We ran DD-RSH-CAM on Al3AsSb2 (I-4m2, tetragonal) (-3.6% biaxial strain in the (001) plane, other dimensions held) and found that its calculated Eg is 1.5 eV. When InGaTe2 (P3m1) is calculated with r²SCAN+rVV10, the calculated Eg is 0.6 eV. When Ca2Au (Cmce, orthorhombic) (+1% uniaxial strain along [100]) is calculated with HISS, the calculated Eg is 0.0 eV. When CuAl7 (Fmmm, orthorhombic) is calculated with HSE, the calculated Eg is 0.0 eV. We ran rVV10 on Pt4Se7S (P3m1, trigonal) and found that its calculated Eg is 0.0 eV. When Mg2Zn2Se3S (C2, monoclinic) is calculated with HSE, the calculated Eg is 3.2 eV. We ran RS-DDH on Mg2CdSe3 (Cmc21) and found that its calculated Eg is 3.4 eV. When Cd3Be2S4Se (R3m, rhombohedral) is calculated with DD-RSH-CAM+SOC, the calculated Eg is 2.0 eV. We ran r²SCAN+D3(BJ)+SOC on InGa3AsSb3 (R3m) (-1.5% biaxial strain in the (0001) plane) and found that its calculated Eg is 0.0 eV. We ran r²SCAN on Li2MgZnH6 (R3, rhombohedral) (at 6 GPa) and found that its calculated Eg is 3.2 eV. When NbP2 (C2/m, monoclinic) (+1.2% uniaxial strain along [010]) is calculated with r²SCAN+rVV10, the calculated Eg is 0.0 eV. When ScPt2Zn3 (P6/mmm, hexagonal) (+0.5% biaxial strain in the (0001) plane) is calculated with HSE, the calculated Eg is 0.0 eV. When HfTaNb2C2 (P3m1, trigonal) is calculated with GGA-PBEsol, the calculated Eg is 0.0 eV. When MgTiCu2 (P4/mmm, tetragonal) is calculated with HSE, the calculated Eg is 0.0 eV. When CsNa2F3 (Immm, orthorhombic) is calculated with DD-RSH-CAM+SOC, the calculated Eg is 11.8 eV. We ran r²SCAN on Ca2AgSb (Fm-3m, cubic) and found that its calculated Eg is 0.0 eV. We ran DD-RSH-CAM on ZnSiPAs (I212121) and found that its calculated Eg is 1.9 eV. We ran SCAN on 4H-Ge (P63/mmc, hexagonal) (+2.4% biaxial strain in the (11-20) plane) and found that its calculated Eg is 0.0 eV. We ran LDA on YScInN3 (I4mm, tetragonal) (+1.6% biaxial strain in the (001) plane) and found that its calculated Eg is 0.5 eV. When NaS (Immm, orthorhombic) is calculated with HSE, the calculated Eg is 2.2 eV. When Mg4Zn4S5Se3 (R3m, rhombohedral) is calculated with LDA, the calculated Eg is 1.6 eV. We ran r²SCANh on K2HSBr (P21/m, monoclinic) and found that its calculated Eg is 4.7 eV. We ran HSE on CsCl-type RhIn (Pm-3m, cubic) (+1.6% biaxial strain in the (110) plane) and found that its calculated Eg is 0.0 eV. We ran HSE12s on rutile-type ZrO2 (P42/mnm, tetragonal) (+3% biaxial strain in the (001) plane, other dimensions held) and found that its calculated Eg is 5.3 eV. Experimentally, unstrained ZrO2 (phase not stated) has a band gap of 5.6 eV. When TaFeIrZn (F-43m, cubic) is calculated with HSE (remark: doubtful), the calculated Eg is 1.1 eV. We ran HSE12s on DyCoSi3 (I4mm, tetragonal) and found that its calculated Eg is 0.0 eV. When Zn2SeTe (I-42d, tetragonal) is calculated with DSH, the calculated Eg is 2.6 eV. In the lab, ZnSe0.5Te0.5 (alloy, F-43m) shows a band gap of 2.3 eV. We ran r²SCAN on Ag2Pd3Sn2 (R3m, rhombohedral) (on the lattice of Mg2Pd3Sn2) and found that its calculated Eg is 0.0 eV. When orthorhombic GeS (Pnma, orthorhombic) (+3% shear strain between [010] and [100]) is calculated with optB88-vdW, the calculated Eg is 1.3 eV. In the lab, unstrained GeS (orthorhombic layered alpha-GeS, Pnma) shows a band gap of 1.56 eV (300 K, optical absorption). We ran CAM-B3LYP on BaTa2As2O11 (R-3m, rhombohedral) (+2.4% biaxial strain in the (11-20) plane, other dimensions held) and found that its calculated Eg is 7.5 eV. When ZnTe (R3m, rhombohedral) is calculated with r²SCAN, the calculated Eg is 1.8 eV. As measured, ZnTe (F-43m) has a band gap of 2.3 eV (300 K). We ran HSE on ScRhPt2 (P4/mmm) (-1% uniaxial strain along [100]) and found that its calculated Eg is 0.0 eV.